Simulation summary

With r2SCAN-L, we obtain for Ni2TiAl in Fm-3m a net magnetic moment of 0.00 μB/atom.

With PBE0, we obtain for SrHfO3 in Pnma a volume of 13.7 Å³/atom.

With r2SCAN+D3, we obtain for SnGeS3 in P21/c a volume of 24.7 Å³/atom. Measurements on it find a volume of 24.47 Å³/atom (diffraction).

With rev-vdW-DF2, we obtain for sylvanite AgAuTe4 an isotropic shear modulus of 21.4 GPa, an isotropic Young's modulus of 53.8 GPa, an isotropic Poisson's ratio of 0.257, an elastic constant C11 of 62.2 GPa, an elastic constant C12 of 29.6 GPa and an elastic constant C13 of 22.5 GPa.

With LAK, we obtain for FeGe2 in I4/mcm a lattice constant a of 6.052 Å and a lattice constant c of 4.996 Å. In experiments on it, a = 5.9, c = 4.94 Å (tetragonal).

Calculations on BaSO4 in Pnma (using the r²SCAN-relaxed structure) with RPA yield a formation energy of -2.44 eV/atom. Experimentally, BaSO4 (Pnma) has a formation enthalpy of -1465 kJ/mol (barite, 298 K).

With optB88-vdW, we obtain for beta-K2SO4-type Ba2SiO4 a formation energy of -3.26 eV/atom. In the lab, it shows a formation enthalpy of -2287.8 kJ/mol (298 K).

With rev-vdW-DF2, we obtain for EuIrGe3 in I4mm a spin moment of Eu of 6.69 μB.